TiIrSi in P31m, Mn substituting for Ti, 1 in 9 / r²SCAN+rVV10 / substitution energy 1.30 eV
Nb3B2 in P4/mbm, Mg substituting for Nb (12-fold site), 1 in 18 / DFT-r2SCAN / substitution energy 1.51 eV
CoAu2AgIn in P3m1, #156, (11-20)-oriented surface, 4.3 Å film / HISS (remark: doubtful: the cells may differ in a second way, such as a distortion that only some of them made, so their differences needn't come from the stated change) / E_vac − E_F 4.20 eV
Ca2SnTe3 in P-3m1, #164, (11-20)-oriented surface, 11.1 Å film / DFT-HSE06 / ionization potential (IP) 4.35 eV
Mn2IrAl in F-43m, #216, neutral antisite manganese on the iridium sublattice, 32-atom cell / DFT-PBEsol (remark: doubtful) / density of states N(E) averaged over approximately E_F ± 0.4 eV 0.572 states/eV per atom / DOS spin polarization near E_F 80.24 % / net spin magnetic moment per cell 14.01 Bohr magnetons / largest local magnetic moment (spin contribution) 2.866 Bohr magnetons
Sc2SbS in R3m, #160, (11-20)-oriented surface, 9.3 Å film / r²SCAN+SOC / E_vac − E_F 3.89 eV
MnIr2Ga in Fm-3m, Cu substituting for Mn, 1 in 8 / DFT-r2SCAN / lattice parameter along the a axis 6.039 Å / average bond length at the dopant site (8 nearest neighbors) 2.599 Å / volume change per atom -0.299 %
ordered Rb0.5K0.5Na0.5Li0.5Te in Pmm2, #25 / DFT-r2SCAN / theoretical band-gap energy 2.76 eV
RhNiP in P4/nmm, #129, copper at the nickel position, 1 in 8 / DFT-PBEsol (remark: doubtful) / substitution energy 1.15 eV
W2Mo13 in P-1, #2, neutral molybdenum monovacancy (site 6 of 7), 30-atom cell / DFT-PBEsol / density of states N(E) averaged over approximately E_F ± 0.4 eV 0.647 states/eV per atom
Ti3TaNb2Ru6 in P-3m1, #164 / DFT-HSE06 / density of states N(E) averaged over approximately E_F ± 0.4 eV 0.718 states/eV per atom
GeO2 in Pnma, #62 / optB86b-vdW / theoretical minimum direct band gap 3.269 eV [expt.: GeO2 (rutile, P42/mnm): band gap 4.68 eV (10 K, optical absorption)]